DFT results

Formula & Symmetry & Case & Functional & Theoretical band-gap energy [eV] & expt. \\
\hline
Sn$_{3}$P$_{4}$ & R$\bar{3}$m & (11$\bar{2}$0) face, film thickness 10.2 Å & GAM & 0.00 & - \\
In$_{4}$AlN$_{3}$P$_{2}$ & R3m & (11$\bar{2}$0) face, film thickness 3.7 Å & HSE06 & 2.42 & - \\
Y3PS2 & P-3m1 & (10-10) surface, 13.5 Å film & MS-PBEl & 0.00 & - \\
Ca3Au2AgIn3 & P-62m & - & PBEsol & 0.00 & - \\
FeCo$_{2}$Ni$_{2}$ & I4mm & - & PBEsol+DMFT & 0.00 & - \\
Zn$_{2}$GaNO$_{2}$ & Cmc2$_{1}$ & (100) face, film thickness 4.8 Å & r2SCAN & 2.05 & - \\
MgZr$_{4}$Cu & P4/mmm & (110) face, film thickness 8.8 Å & HSE06 & 0.00 & - \\
Zr$_{3}$TiO$_{8}$ & Immm & - & HSE06 & 4.15 & - \\
TaWGe & P$\bar{6}$2m & (10$\bar{1}$0) face, film thickness 12.2 Å & HSE06 & 0.00 & - \\
FePd$_{4}$Co$_{3}$Pt & Cm & - & HSE06 & 0.00 & - \\
La$_{6}$NO$_{5}$ & C2/m & - & PBEsol & 0.00 & - \\
BaMoF$_{6}$ & R$\bar{3}$m & (11$\bar{2}$0) face, film thickness 3.7 Å & HISS & 3.67 & - \\
TaMoS$_{3}$Se & Pmc2$_{1}$ & isolated sheet, 1 ML & rVV10 & 0.00 & - \\
La2Rh2Bi & P4/mbm & - & HSE06 & 0.00 & - \\
TaNb$_{2}$ & I4/mmm & (001) face, film thickness 4.9 Å & HSE06 & 0.00 & - \\
Ca2CdSb2 & Pnma & (001) surface, 8.7 Å film & HSE06 & 0.97 & - \\
TiV$_{5}$Pd$_{3}$ & Fmm2 & - & r2SCAN & 0.00 & - \\
KHBr$_{2}$ & P6$_{3}$/mmc & - & optPBE-vdW & 4.35 & - \\
MgY$_{2}$Zn$_{4}$ & C2/m & - & LDA & 0.00 & - \\
MgZnO$_{2}$ & P$\bar{6}$m2 & - & HSE06 & 2.96 & Mg0.5Zn0.5O (alloy): band gap 4.5 eV (film) \\
Al$_{2}$SbBi & I$\bar{4}$2d & - & sX-LDA & 0.75 & - \\
H$_{2}$P$_{2}$ZrO$_{6}$ & P$\bar{3}$ & - & HSE06+D3 & 6.18 & - \\
Ba$_{3}$GeO & Pm$\bar{3}$m & - & AM05 & 0.00 & Ba3GeO (orthorhombic inverse perovskite, Pnma): band gap 0.58 eV (ceramic, 300 K, diffuse reflectance) \\
Mg$_{2}$GaAl$_{2}$ & P2/m & - & HSE06 & 0.00 & - \\